When SnSiO4 (space group P-3m1) is calculated with rigid-ion Morse (force field), the volume is 22.3 Å³/atom.
We ran PBEsol on Nb5As6 (space group P63/mcm) and found that its volume is 18.2 Å³/atom.
When tetragonal perovskite BTO (+3% biaxial strain in the (100) plane) is calculated with SevenNet-0 (machine-learned potential), the volume is 14.1 Å³/atom. Experiment gives unstrained BaTiO3 (P4mm) a volume of 12.86 Å³/atom (diffraction).
We ran r2SCAN on TaTi₃Si₄ (space group Pmmm) (+4.5% biaxial strain in the (001) plane) and found that its volume is 15.4 Å³/atom.
When ordered Ge₀.₂₅Si₀.₇₅ (space group P2₁/m) (at 4.5 GPa) is calculated with PET-OMat-S (machine-learned potential), the volume is 20.1 Å³/atom.
We ran PBE on HfZrN2 (space group P3m1) and found that its volume is 11.9 Å³/atom.
When ordered NiGe₀.₁₂₅Si₀.₈₇₅ (space group Pm) is calculated with r2SCAN, the volume is 12.1 Å³/atom.
When calcium chloride (CaCl₂) (space group Fm3̄m) is calculated with r²SCAN+rVV10, the volume is 24.7 Å³/atom. As measured, CaCl2 (Pnnm) has a volume of 28.09 Å³/atom (diffraction).
When ScSbSe₂Te (space group R3m) is calculated with LDA, the volume is 25.7 Å³/atom.
We ran PET-MAD-S 1.6 (machine-learned potential) on ordered Cs₀.₅Rb₀.₅PbI₃ (space group P4/mmm) and found that its volume is 50.9 Å³/atom.
We ran r2SCAN on O3-LiMoO₂ and found that its volume is 8.9 Å³/atom.
When ThGa₂ (space group I4₁/amd) (+1.6% biaxial strain in the (001) plane) is calculated with PBEsol, the volume is 22.0 Å³/atom. In the lab, unstrained ThGa2 (I41/amd) shows a volume of 21.95 Å³/atom (diffraction).
We ran SCAN on lanthanum (La) (space group Im3̄m) (at 4 GPa) and found that its volume is 33.7 Å³/atom. Measurements on La (Fm-3m) at ambient pressure find a volume of 37.03 Å³/atom (diffraction).
When ordered Ga₀.₂Al₀.₈Sb (space group Imm2) is calculated with PET-MAD-S 1.6 (machine-learned potential), the volume is 29.4 Å³/atom.
When FeNiB₂ (space group I4̄m2) is calculated with MACE-MPA-0 (machine-learned potential), the volume is 7.8 Å³/atom.
When WGeSi (space group I4mm) is calculated with PBEsol, the volume is 14.1 Å³/atom.
When Ba₂RuTaO₆ (space group P4/mmm) (+1% biaxial strain in the (001) plane) is calculated with PBEsol, the volume is 13.4 Å³/atom.
When MgZn3S3Te (space group P3m1) is calculated with PBEsol, the volume is 22.1 Å³/atom.
When Mg₂ZnO₃ (space group P3̄m1) is calculated with LDA, the volume is 9.3 Å³/atom.
We ran MACE-MPA-0 (machine-learned potential) on Cu2SnTe3 (space group Cc) and found that its volume is 29.4 Å³/atom.
We ran PET-OMat-S (machine-learned potential) on delafossite silver indium oxide and found that its volume is 15.4 Å³/atom. When it is measured, the volume is 14.63 Å³/atom (diffraction).
We ran PET-OMat-S (machine-learned potential) on CrB-type strontium monosilicide and found that its volume is 27.9 Å³/atom. As measured, SrSi (Cmcm) has a volume of 27.64 Å³/atom (diffraction).
When lithium osmate (LiOsO₃) (space group R3̄c) (-0.75% biaxial strain in the (0001) plane) is calculated with PBE, the volume is 10.0 Å³/atom.
When ordered Sn₀.₁Si₀.₉ (space group I4̄m2) (-0.5% uniaxial strain along [001]) is calculated with GFN1-xTB (tight binding), the volume is 22.8 Å³/atom.
We ran r2SCAN on Mn₃AlC (space group Pm3̄m) (at 5 GPa) (remark: doubtful) and found that its volume is 11.9 Å³/atom.
We ran PBEsol+D3(BJ) on tetra-auricupride (CuAu) and found that its volume is 13.9 Å³/atom. As measured, it has a volume of 14.39 Å³/atom (diffraction).
When Tl3Pb (space group P63/mmc) is calculated with PET-OMAD-S (machine-learned potential), the volume is 28.9 Å³/atom.
We ran SevenNet-0 (machine-learned potential) on Rb₂Sn₂O₃ (space group R3̄m) (-0.5% biaxial strain in the (0001) plane) and found that its volume is 24.7 Å³/atom. As measured, unstrained Rb2Sn2O3 (R-3m) has a volume of 23.07 Å³/atom (diffraction).
When NiSe (space group Fm-3m) (at 3 GPa) is calculated with PBE, the volume is 15.1 Å³/atom. When NiSe (P63/mmc) at ambient pressure is measured, the volume is 15.51 Å³/atom (diffraction).
When silicon diselenide (SiSe₂) (space group Ibam) is calculated with PET-OMAD-S+D3(BJ) (machine-learned potential), the volume is 24.7 Å³/atom. Experimentally, it has a volume of 28.25 Å³/atom (diffraction).
We ran r2SCAN on Ge3C (space group C2/m) (-1% biaxial strain in the (010) plane) and found that its volume is 16.6 Å³/atom.
We ran PBEsol on rock-salt tin monoselenide (space group Fm3̄m) and found that its volume is 26.4 Å³/atom. Experiment gives it a volume of 27.27 Å³/atom (diffraction).